Q: What does PBEsol+SOC give for ordered Ba0.5Sr0.5AgP (space group P-3m1) (-3.6% biaxial strain in the (0001) plane)?
A: The energy relative to the unstrained cell is 30.27 meV/atom and the mean in-plane stress, positive in tension is -5.993 GPa.

Task: estimate the PET-OMat-S (machine-learned potential) result for HfZr2VN4 (space group I4/mmm) (remark: not the ground state).
Answer: elastic constant C44 99.08 GPa, Poisson's ratio (Hill average) 0.275, longitudinal speed of sound in a polycrystal 6.977 km/s, transverse speed of sound in a polycrystal 3.890 km/s and elastic Debye temperature 572.9 K

Task: estimate the MS0 result for delafossite ScCuO2 (space group R-3m) (-0.8% uniaxial strain along [1-100]).
Answer: calculated smallest direct gap 2.422 eV
In experiments on unstrained ScCuO2 (3-layer polytype, R-3m), the optical gap is 3.88 eV (powder, UV-vis absorption spectra).

Task: estimate the PET-OMAD-S (machine-learned potential) result for LaPd2Ga (space group R-3m) (remark: without LO-TO splitting).
Answer: top optical phonon 182 cm-1

Q: What does LC-ωPBE give for Li3As (space group P63/mmc)?
A: The calculated band gap is 5.35 eV.

Q: What does r2SCAN meta-GGA give for ordered Ba0.4Sr0.4Ca0.2O (space group Cm)?
A: The calculated band gap is 2.90 eV.

Task: estimate the TM result for CoB (space group Pnma) (-3% biaxial strain in the (010) plane).
Answer: density of states within about 0.2 eV of the Fermi level 0.165 states/eV per atom, energy relative to the unstrained cell 24.50 meV/atom and mean in-plane stress, positive in tension -18.07 GPa

Q: What does RPA@r2SCAN give for ordered Cs0.5K0.5HO (space group P1) (remark: doubtful: it includes the strain energy of another functional's geometry)?
A: The energy of mixing from CsHO and KHO in the Cmc21 structure is 33.23 meV/atom.

Q: What does HSE06 hybrid DFT give for SnHgS2 (space group P3m1) (+1.5% uniaxial strain along [11-20]) (remark: doubtful: two programs disagree under PBEsol)?
A: The calculated smallest direct gap is 0.926 eV.

Task: estimate the rVV10 result for β-GaSe (space group P63/mmc) (-1% biaxial strain in the (10-10) plane).
Answer: volume 25.3 Å³/atom
Experimentally, unstrained GaSe (P63/mmc) has a volume of 24.13 Å³/atom (diffraction).

Q: What does PBE0 give for cadmium sulfide (space group P6_3mc)?
A: The calculated band gap is 2.83 eV.
Experimentally, CdS (phase not stated) has a band gap of 2.4 eV (direct, bulk).

Task: estimate the GGA-PBEsol result for Cs2CdO2 (space group I4/mmm) (remark: without LO-TO splitting).
Answer: top optical phonon 627 cm-1

Task: estimate the BLYP result for Ti4Cr (space group I4/m) (-1.5% biaxial strain in the (001) plane).
Answer: volume 16.2 Å³/atom

Task: estimate the r2SCAN+rVV10 result for NiAl4Si (space group P4/mmm).
Answer: density of states within about 0.2 eV of the Fermi level 0.279 states/eV per atom

Task: estimate the GGA-PBEsol result for CaZrIr2 (space group P4/mmm) (-4.5% biaxial strain in the (001) plane).
Answer: lowest optical phonon at the zone centre (negative if imaginary) 87.44 cm⁻¹

Q: What does rVV10 give for vanadium ditelluride (space group P-6m2)?
A: The largest spin moment on one atom is 1.026 μB.

Task: estimate the MACE-MPA-0+D3(BJ) (machine-learned potential) result for La2YScO8 (space group Cm).
Answer: bulk modulus 142 GPa

Q: What does r2SCAN meta-GGA give for Rh2NiAl3 (space group P4/mmm)?
A: The density of states within about 0.2 eV of the Fermi level is 0.395 states/eV per atom, the Drude plasma energy (mean over directions) is 4.957 eV, the Drude plasma energy (in the basal plane) is 5.228 eV, the Drude plasma energy (along c) is 4.364 eV, the resistivity times mean free path, ρλ (mean over directions) is 12.60 10⁻¹⁶ Ω m² and the resistivity times mean free path, ρλ (in the basal plane) is 12.95 10⁻¹⁶ Ω m².

Q: What does HSE06 hybrid DFT give for ZnBiS2I (space group C2/m)?
A: The energy of formation is -0.53 eV/atom.

Task: estimate the HSE06 hybrid DFT result for ordered Sn0.5Ge0.5Pb3 (space group P3m1).
Answer: bulk modulus 33 GPa

Q: What does HSE06 hybrid DFT give for AgInTe2O8 (space group C2/m) (+3% biaxial strain in the (001) plane, other dimensions held) (remark: without LO-TO splitting)?
A: The top optical phonon is 863 cm-1.

Task: estimate the HSE06+D3 result for sulfur (space group C222_1).
Answer: volume 28.1 Å³/atom
In the lab, S (Fddd) shows a volume of 25.32 Å³/atom (diffraction).

Q: What does r2SCAN meta-GGA give for LiCu2Ge (space group Fm-3m)?
A: The lattice constant a is 5.834 Å, the density is 6.912 g/cm³ and the mean distance to the nearest neighbour is 2.526 Å.
In experiments on it, a = 5.892 Å (diffraction).

Task: estimate the GGA-PBEsol result for Pd5Ge (space group R32) (on the lattice of Pd5Sn) (remark: without LO-TO splitting).
Answer: top optical phonon 201 cm-1